Simulation summary

1. NaO in Fddd: a learned potential, on a structure that the potential relaxed and DFT didn't volume by a learned potential, on a structure that it relaxed and DFT didn't 11.41 Å³ per atom, formation energy by a learned potential, on a structure that it relaxed and DFT didn't -1.160 eV per atom, energy above rivals by a learned potential, on a structure that it relaxed and DFT didn't 126 meV per atom; vs measured: Na2O2 (hexagonal, P-62m): formation enthalpy -513.2 kJ/mol (298 K); NaO (P-62m): volume 12.48 Å³/atom (diffraction)
2. FeOCl in Pca21: r²SCAN+rVV10 net magnetic moment 0.00 μB/atom
3. PbPd3SbS2 in R-3m: r²SCAN formation energy -0.42 eV/atom
4. WCl6 in R3m: r²SCAN+rVV10 density 2.90 g/cm³, cohesive energy 3.24 eV/atom; vs measured: WCl6 (R-3): density 3.5 g/cm³ (298 K)
5. ReNbLa2N6 in R3: r²SCAN+rVV10 density 8.17 g/cm³, cohesive energy 6.43 eV/atom
6. LaBa2F7 in P63/mmc: HSE calculated band gap 8.21 eV
7. In2Ca3As4 in Pnnm, gap: G0W0, wavelength: 589, thickness: 500: G0W0 from r²SCAN calculated band gap by G0W0 to which the spectrum is moved 1.07 eV
8. Fe2CeAsN in Cmcm: r²SCAN volume 14.5 Å³/atom
9. ZnLiN in P63/mmc: r²SCAN formation energy -0.20 eV/atom; vs measured: ZnLiN (F-43m): formation enthalpy -137 kJ/mol (powder, high-temperature oxide melt drop solution calorimetry)
10. orthorhombic perovskite NbKO3: GGA-PBE density 4.44 g/cm³, cohesive energy 5.97 eV/atom; vs measured: density 4.617 g/cm³ (orthorhombic)
11. BiBrCl2 in Pnma: r²SCAN+D4 calculated band gap 3.43 eV
12. CrLaN2 in P4/nmm: r²SCAN net magnetic moment 0.00 μB/atom
13. Cs2PtI4Cl2 in I4/mmm: r²SCAN+rVV10 energy above competing phases 24 meV/atom
14. SBr2 in P21: rev-vdW-DF2 volume 29.3 Å³/atom
15. RbBi2F7 in Cmm2: HSE formation energy -2.56 eV/atom
16. LaWBO6 in P21: GGA-PBE net magnetic moment 0.00 μB/atom
17. KCl3 in Pnma: r²SCAN+rVV10 density 2.29 g/cm³, energy above competing phases -34 meV/atom, cohesive energy 2.50 eV/atom
18. PbPdRh3Dy in R3m: r²SCAN density 12.37 g/cm³, energy above competing phases 72 meV/atom, states at Fermi level 0.54 per eV per atom
19. FeZn2O4 in C2/c: r²SCAN+U volume 10.6 Å³/atom
20. NaPF6 in R-3: r²SCAN density 2.77 g/cm³, energy above competing phases -126 meV/atom, cohesive energy 4.18 eV/atom; vs measured: NaPF6 (Fm-3m): density 2.369 g/cm³ (298 K)
21. HgEr2Sb2 in P4/nmm: r²SCAN (remark: 4f moments left out) net magnetic moment 0.00 μB/atom
22. AgNaS in Cmcm: HSEsol calculated least direct gap 3.17 eV, density 4.36 g/cm³
23. VRbF6 in R-3, treated as non-magnetic: r²SCAN density 3.25 g/cm³, cohesive energy 4.41 eV/atom
24. YBS3 in Pna21: HSEsol net magnetic moment 0.00 μB/atom
25. ZnAuLaGe in Cmcm: r²SCAN formation energy -0.71 eV/atom
26. Sn4Ge2SbAs3 in P3m1: r²SCAN formation energy -0.01 eV/atom
27. Sb2O3 in Iba2: r²SCAN+D4 density 5.83 g/cm³, energy above competing phases 22 meV/atom; vs measured: Sb2O3 (orthorhombic, Pccn): density 5.7 g/cm³ (approximate)
28. FeMnNiF6 in Cm: r²SCAN+U net magnetic moment 0.78 μB/atom
29. TaLi3S4 in P21/m, treated as non-magnetic: r²SCAN volume 19.2 Å³/atom
30. Li4BaTe3 in P4/mmm: GGA-PBEsol volume 25.5 Å³/atom
31. TiZnNa2O4 in P1: r²SCAN formation energy -2.38 eV/atom
32. RhEuB in P4/nmm: r²SCAN shear modulus 41.3 GPa, Young's modulus 98 GPa